Simulation summary

| Compound | Space group | experiment | Functional | Remark | Bulk/shear modulus ratio | Longitudinal acoustic velocity [km s⁻¹] | Transverse elastic wave velocity vt [km s⁻¹] | Debye sound velocity vD [km s⁻¹] | Debye temperature (ΘD) [K] | κ_min [W/mK] |
|---|---|---|---|---|---|---|---|---|---|---|
| MnNi5As | P4/mmm | - | DFT-r2SCAN | metallic, and in good metals electrons carry most of the heat | 2.31 | 5.70 | 2.98 | 3.34 | 434 | 1.2 |
| gold tin antimonide (Au3SnSb2) | I4/mmm | - | DFT-r2SCAN | metallic, and in good metals electrons carry most of the heat | 3.94 | 3.08 | 1.34 | 1.52 | 158 | 0.39 |
| La2ScCrSe6 | P21/c | - | DFT-r2SCAN | - | 2.02 | 4.46 | 2.44 | 2.72 | 278 | 0.61 |
| barium calcium magnesium antimonide (BaCaMgSb2) | Cmc21 | - | r²SCAN+rVV10 | - | 1.50 | 4.00 | 2.38 | 2.63 | 244 | 0.47 |
| EuK2Se5Si | P21/c | - | r²SCAN+rVV10 | - | 1.94 | 3.36 | 1.85 | 2.07 | 203 | 0.43 |
| defect chalcopyrite Ga2HgSe4 | - | - | r²SCAN+rVV10 | - | 1.92 | 3.39 | 1.88 | 2.09 | 212 | 0.46 |
| Ca-Mg-Ga compound CaMgGa6 | Pmm2 | - | DFT-r2SCAN | metallic, and in good metals electrons carry most of the heat | 3.60 | 3.84 | 1.73 | 1.95 | 215 | 0.56 |
| barium strontium titanium nitride (BaSrTi2N4) | P4mm | - | DFT-r2SCAN | - | 2.26 | 6.06 | 3.20 | 3.58 | 429 | 1.1 |
| scandium nickel carbide (ScNiC) | P42/mmc | - | DFT-r2SCAN | metallic, and in good metals electrons carry most of the heat | 2.10 | 7.32 | 3.95 | 4.41 | 558 | 1.5 |
| Fe-Ta-Sn compound Fe2TaSn | Fm-3m | - | DFT-r2SCAN | metallic, and in good metals electrons carry most of the heat | 1.70 | 5.07 | 2.91 | 3.23 | 393 | 1.0 |
| SrAuZn2Sn | I4mm | - | DFT-r2SCAN | metallic, and in good metals electrons carry most of the heat | 2.67 | 3.51 | 1.76 | 1.97 | 207 | 0.49 |
| matlockite-type BiBrO | - | Debye temperature 168 K (single crystal, calorimetric, relaxation calorimetry) | r²SCAN+rVV10 | - | 1.58 | 3.16 | 1.85 | 2.05 | 222 | 0.50 |
| triclinic BH3O3 | P-1 | - | r²SCAN+rVV10 | - | 1.90 | 4.43 | 2.47 | 2.75 | 398 | 1.2 |
| AgAuS2Te2 | P2/c | - | r²SCAN+rVV10 | - | 2.36 | 3.11 | 1.62 | 1.81 | 186 | 0.42 |
| lanthanum magnesium nitride (La6Mg23N) | Fm-3m | - | DFT-r2SCAN | metallic, and in good metals electrons carry most of the heat | 1.59 | 4.98 | 2.91 | 3.23 | 327 | 0.70 |
| Sr-In-Sn-Bi compound SrInSnBi | Pmmm | - | r²SCAN+rVV10 | metallic, and in good metals electrons carry most of the heat | 2.19 | 3.03 | 1.62 | 1.81 | 174 | 0.37 |